How well do first-principles methods describe K2As2SnS6 (P-3)?

### Lattice constant c
| source | value | notes |
|---|---|---|
| PBEsol | 7.226 Å | calculated |
| LDA | 7.05 Å | calculated |
| PBE | 7.406 Å | calculated |
| expt. | 7.204 Å | 293 K, diffraction |

### Band gap
| source | value | notes |
|---|---|---|
| DD-r2SCANH with spin-orbit coupling | 2.39 eV | calculated |
| PBEsol | 1.22 eV | calculated |
| HSE03 | 1.89 eV | calculated |
| HSE06@PBE | 2.01 eV | calculated |
| an optimally tuned hybrid with spin-orbit coupling | 2.32 eV | calculated |
| LDA | 1.10 eV | calculated |
| r2SCAN | 1.34 eV | calculated |
| GW (G₀W₀@PBE) | 2.18 eV | calculated |
| HSE06 | 1.93 eV | calculated |
| PBE | 1.00 eV | calculated |
| RPBE | 1.42 eV | calculated |
| GW (G₀W₀@r2SCAN) | 2.24 eV | calculated |
| HSE06 with spin-orbit coupling | 1.94 eV | calculated |
| r2SCAN+rVV10 | 1.42 eV | calculated |
| expt. | 1.89 eV | powder, diffuse reflectance |

### Lattice constant a
| source | value | notes |
|---|---|---|
| PBEsol | 6.667 Å | calculated |
| PBE | 6.783 Å | calculated |
| LDA | 6.598 Å | calculated |
| expt. | 6.717 Å | 293 K, diffraction |

### Volume
| source | value | notes |
|---|---|---|
| PBEsol | 25.21 Å³/atom | calculated |
| r2SCAN+rVV10 | 25.22 Å³/atom | calculated |
| rev-vdW-DF2 | 25.58 Å³/atom | calculated |
| LDA | 24.16 Å³/atom | calculated |
| PBE | 26.83 Å³/atom | calculated |
| PET-OMat-S (machine-learned potential) | 26.77 Å³/atom | calculated |
| MACE-MPA-0 (machine-learned potential) | 26.1 Å³/atom | calculated |
| r2SCAN | 25.87 Å³/atom | calculated |
| expt. | 25.59 Å³/atom | 293 K, diffraction |